First-principles data

formula & symmetry & case & measured & functional & remark & result \\
\hline
orthorhombic PbMg₃SeTe₃ & Pmm2 & - & - & HLE17 & - & harmonic average of the effective mass of holes over crystal directions 0.975 m_0 \\
rhombohedral TiV₂NiSi₂ & R-3m & (0001)-plane biaxial strain: -3% & - & DFT (PBEsol) & doubtful: the average over energy may be far from the value at the Fermi level itself, and can even change the other way & DOS within ~0.2 eV of E_F 1.053 states/eV per atom \\
Rb3RhH6 & Fm-3m & - & - & DFT (PBEsol) & - & modulus of rigidity (Hill average) 15.09 GPa; Young's modulus E in the Hill approximation 37.70 GPa; elastic modulus C11 51.54 GPa; elastic modulus C12 11.75 GPa; elastic modulus C44 12.53 GPa \\
monoclinic TiPt₂Se₅Te & Cm & - & - & rev-vdW-DF2 & - & calculated E_gap 0.0 eV \\
tetragonal LuCu₄ & I4/m & keeping the LuAg₄ lattice & - & PET-OMAD-S (machine-learned potential) & - & elastic modulus C11 47.27 GPa; elastic modulus C12 3.53 GPa; elastic modulus C13 20.76 GPa; elastic modulus C33 27.67 GPa; elastic modulus C44 20.73 GPa \\
triclinic CuAgCdGeSe₂Te₂ & P1 & under uniaxial strain of +2% in the [010] direction & - & DFT (r2SCAN) & - & a 6.044 Å; unit-cell edge length b 6.228 Å; lattice parameter c 7.210 Å; ρ_calc 5.809 g/cm^3; nearest-neighbor distance averaged over all atoms 2.514 Å; min. Ag–1NN distance 2.626 Å \\
monoclinic Zr₂Se₃Te & C2/m & under uniaxial strain of +1.5% in the [010] direction & - & HSE06+D3 & - & a 14.59 Å; unit-cell edge length b 3.893 Å; lattice parameter c 13.18 Å; ρ_calc 5.455 g/cm^3; nearest-neighbor distance averaged over all atoms 2.703 Å; min. Te–1NN distance 2.892 Å \\
monoclinic C₈H₇NO₂ & P2₁ & at 0.5 GPa & - & GW (G₀W₀@r2SCAN) & - & calculated E_gap 4.6 eV \\
tetragonal FePd₂Zn & I4/mmm & 90° spin spiral & - & rVV10 & - & magnetic moment per atom 0.0 μB per atom \\
AsTaO4 & P-4m2 & - & - & DFT (PBEsol) & - & calculated E_gap 0.8 eV \\
tetragonal HfCuIr₂Co₂Al₂ & P-4m2 & - & - & PBEsol+DMFT & - & long-time d-shell moment in the paramagnet (maximum over sites) 0.254 Bohr magnetons; largest instantaneous d-shell moment m_inst 1.419 Bohr magnetons; quasiparticle mass enhancement 1.452 \\
rhombohedral lutetium sesquitelluride & R-3m & - & - & DFT (r2SCAN) & - & harmonic average of the effective mass of holes over crystal directions 0.436 m_0; median optical transition energy 4.295 eV \\
hexagonal V₂MoTe₆ & P-6m2 & - & - & r2SCAN+rVV10 & - & average volume per atom 27 A^3/atom \\
monoclinic Zn₂Pb₂As₃P & C2 & - & - & AM05 & doubtful: it includes the strain energy of another functional's geometry & ΔH_f 0.0 eV atom⁻¹ \\
hexagonal barium difluoride & P6₃/mmc & at 12 GPa & BaF2 (Fm-3m) at ambient pressure: smallest direct gap 11.0 eV (far-UV reflectance) & DFT (r2SCAN) & - & calculated min. direct gap 6.645 eV \\
monoclinic SnGeSeTe & Pm & (001)-plane biaxial strain: +3% & - & rev-vdW-DF2 & - & elastic strain energy 9.910 meV atom⁻¹; mean biaxial stress (tension positive) 1.834 GPa \\
LiAs3O8 & C2/m & +1.5% biaxial strain in the (001) plane & - & evGW@r2SCAN & - & calculated E_gap 4.7 eV \\
tetragonal CrPt₅P & P4/mmm & - & - & DFT (r2SCAN) & doubtful: it includes the strain energy of another functional's geometry & ΔH_f -0.4 eV atom⁻¹ \\
cubic LiTiCoSn & F-43m & - & - & hybrid DFT (HSE06) & - & electron effective mass m* 3.41 m_0 \\
trigonal CrNb₂CN₂ & P-3m1 & - & - & DFT (r2SCAN) & - & average volume per atom 10 A^3/atom \\
Mn5Pt4Au & P4/mmm & no spin & - & DFT (r2SCAN) & - & DOS within ~0.4 eV of E_F 1.620 states/eV per atom; energy relative to the FM-initialized state 1896 meV per Mn atom \\
NaLaRuH6 & F-43m & - & - & DD-RSH-CAM & - & calculated E_gap 4.6 eV \\
monoclinic Cd₂Zn₃SeSTe₃ & Cm & - & - & hybrid DFT (HSE06) & doubtful: it includes the strain energy of another functional's geometry & energy relative to the Cm ordering with 67% unlike pairs -8.607 meV atom⁻¹ \\
orthorhombic Al₅N₃PAs & Imm2 & - & - & DFT (r2SCAN) & - & a 3.470 Å; unit-cell edge length b 3.471 Å; lattice parameter c 23.31 Å; ρ_calc 3.345 g/cm^3; nearest-neighbor distance averaged over all atoms 2.065 Å; min. As–1NN distance 2.341 Å \\
C6I6 & P21/c & - & - & optB88-vdW & - & electron effective mass m* 0.68 m_0 \\
orthorhombic Rb₂AgP & Cmcm & - & - & DFT (r2SCAN) & without LO-TO splitting & highest phonon wavenumber at q = 0 (without LO–TO splitting) 287 cm⁻¹ \\
chromium gallium carbide MAX phase & - & (0001)-plane biaxial strain: -3% & - & DFT (r2SCAN) & - & reflectance (589 nm) 43.24 %; RI at 589 nm 4.115; extinction coefficient k at 589 nm 1.684; RI at 193 nm 2.196; extinction coefficient k at 193 nm 3.241 \\
rhombohedral Ni₃PO₇ & R3m & - & - & SevenNet-0 (machine-learned potential) & not the ground state; doubtful: it relaxed to a cell whose proportions differ from the given one's by over 8% & elastic modulus C11 -31.80 GPa; elastic modulus C12 145.2 GPa; elastic modulus C13 58.50 GPa; elastic modulus C33 137.2 GPa; elastic modulus C44 -11.03 GPa \\
tetragonal CsTl₂NbTe₄ & I-42m & - & - & r2SCANh & - & calculated E_gap 2.4 eV \\
orthorhombic Cu₃In₂Sb & Amm2 & - & - & DFT (PBEsol) & - & average volume per atom 18 A^3/atom \\
tetragonal FeIr₂Zn & P4/mmm & (001) in-plane biaxial strain of +3%, no out-of-plane cell relaxation & - & r2SCAN+SOC & - & DOS within ~0.4 eV of E_F 0.727 states/eV per atom; maximum site-projected spin moment 3.101 Bohr magnetons; maximum on-site orbital magnetic moment (absolute value) 0.093 Bohr magnetons \\
tetragonal MgMn₂B₂ & I4/mmm & - & - & DFT (r2SCAN) & doubtful: it relaxed to a cell whose proportions differ from the given one's by over 8% & average volume per atom 11 A^3/atom \\